{"compound": "RbTaSI₄", "space_group": "C2", "system": "on the lattice of RbTaSBr4", "method": "HSE06+D3", "remark": "doubtful: it relaxed to a cell whose proportions differ from the given one's by over 8%; without LO-TO splitting", "highest Γ-point phonon frequency [cm-1]": 521}
{"compound": "r-boron nitride", "system": "at 4.5 GPa", "experimental value": "BN (rhombohedral, ABC stacking, R3m) at ambient pressure: highest zone-centre phonon = 1366 cm⁻¹ (powder, Raman spectroscopy)", "method": "rev-vdW-DF2", "remark": "without LO-TO splitting", "highest Γ-point phonon frequency [cm-1]": 1365}